Simulation summary

(11-20) InGaNAs surface (R3m, no. 160), t_film = 5.7 Å by r²SCAN -> E_surf 0.82 J m-2
cubic inverse perovskite Ca₃GeO by GGA-PBE -> length of lattice vector a 4.742 Å, ρ_calc 3.252 g/cm³, mean NN distance 2.567 Å, average distance between Ge and its 12 nearest neighbours 3.353 Å [observed: a = 4.728 Å (diffraction)]
CdGeCl6, sheet by GGA-PBEsol -> conduction band minimum below the vacuum level 5.00 eV
SnBiSbTe4 (R3m), sheet, 1 layer by rev-vdW-DF2 -> conduction band minimum below the vacuum level 4.48 eV